Task: estimate the r2SCAN result for Tl2CdMnF6 (Fm-3m).
Answer: lattice parameter a 8.644 Å

Task: estimate the r2SCAN result for Zr8N3O2 (C2/m).
Answer: lattice parameter a 10.49 Å, b-axis lattice constant 6.534 Å, unit-cell parameter c 5.626 Å, theoretical density 6.923 g/cc, avg. NN distance r_NN 2.265 Å and angle between the a and c axes of the conventional cell 90.72 deg

Task: estimate the r2SCAN result for oxygen-site phosphorus (next to 5 Hf and 1 Zr) in Hf3ZrO (P1) (1 of 6 replaced).
Answer: lattice parameter a 5.617 Å, b-axis lattice constant 6.160 Å, unit-cell parameter c 6.154 Å, average distance from the dopant site to its 6 nearest neighbors 2.471 Å and ΔV_atom/V_atom 2.939 %

Q: What does r2SCAN give for In4PAs2Sb (I-4)?
A: The lattice parameter a is 6.176 Å and the unit-cell parameter c is 12.30 Å.

Task: estimate the rVV10 result for CrSCl (P3m1).
Answer: lattice parameter a 3.458 Å, unit-cell parameter c 5.748 Å, theoretical density 3.335 g/cc, avg. NN distance r_NN 2.399 Å and mean interlayer distance 5.748 Å

Task: estimate the r2SCAN+D3(BJ) result for tellurium-site bismuth in MoSTe (Pnma) (1 of 8 replaced).
Answer: lattice parameter a 14.01 Å, b-axis lattice constant 3.314 Å, unit-cell parameter c 5.737 Å, average distance from the dopant site to its 3 nearest neighbors 2.878 Å and ΔV_atom/V_atom 0.032 %

Q: What does r2SCAN give for LiScPtGe (F-43m)?
A: The lattice parameter a is 6.258 Å.

Task: estimate the HSE06 result for aluminum-site silicon (site 1 of 5) in ScAl5N6 (P3m1) (1 of 20 replaced).
Answer: lattice parameter a 3.147 Å, unit-cell parameter c 15.35 Å, average distance from the dopant site to its 4 nearest neighbors 1.780 Å and ΔV_atom/V_atom -0.195 %

Task: estimate the HSE06 result for Ge substituting for Si in BeSiSb2 (I-42d) (10% Ge).
Answer: lattice parameter a 5.802 Å, unit-cell parameter c 11.61 Å, average distance from the dopant site to its 4 nearest neighbors 2.635 Å and ΔV_atom/V_atom 0.332 %

Q: What does r2SCAN give for Na2PtS2 (Immm)?
A: The lattice parameter a is 3.526 Å, the b-axis lattice constant is 6.702 Å, the unit-cell parameter c is 8.419 Å, the theoretical density is 5.094 g/cc, the avg. NN distance r_NN is 2.604 Å and the minimum distance between any two atoms is 2.358 Å.

Task: estimate the PBEsol result for BaNiZnAs2 (I-4m2).
Answer: lattice parameter a 4.084 Å, unit-cell parameter c 12.17 Å, theoretical density 6.726 g/cc, avg. NN distance r_NN 2.625 Å and minimum distance between any two atoms 2.443 Å

Q: What does r2SCAN give for nickel-site hafnium in LaNiO2 (P4/mmm) (1 of 8 replaced)?
A: The lattice parameter a is 3.992 Å, the unit-cell parameter c is 3.394 Å, the average distance from the dopant site to its 4 nearest neighbors is 2.024 Å and the ΔV_atom/V_atom is 2.938 %.

Q: What does r2SCAN give for Bi substituting for Ca in BaCaMn2O5 (P4/mmm) (1 in 4) (remark: not the ground state)?
A: The lattice parameter a is 3.897 Å, the unit-cell parameter c is 7.588 Å, the average distance from the dopant site to its 8 nearest neighbors is 2.473 Å and the ΔV_atom/V_atom is 2.052 %.

Measurements on InAsF6 (R-3) find a = 7.58, c = 7.9 Å (powder X-ray diffraction).
Q: What does r2SCAN give for InAsF6 (R-3)?
A: The lattice parameter a is 7.448 Å, the unit-cell parameter c is 7.564 Å, the theoretical density is 4.164 g/cc, the avg. NN distance r_NN is 1.895 Å and the minimum distance between any two atoms is 1.743 Å.

Q: What does PBEsol give for Ti substituting for Pt (next to 10 Pt and 2 V) in VPt8 (I4/mmm) (1 in 24)?
A: The lattice parameter a is 8.261 Å, the unit-cell parameter c is 3.883 Å, the average distance from the dopant site to its 12 nearest neighbors is 2.715 Å and the ΔV_atom/V_atom is 0.025 %.

Task: estimate the r2SCAN result for silicon-site antimony (site 1 of 5) in CoNi4Si10 (C2/m) (1 of 30 replaced).
Answer: lattice parameter a 6.605 Å, b-axis lattice constant 3.810 Å, unit-cell parameter c 15.81 Å, average distance from the dopant site to its 4 nearest neighbors 2.448 Å and ΔV_atom/V_atom 2.482 %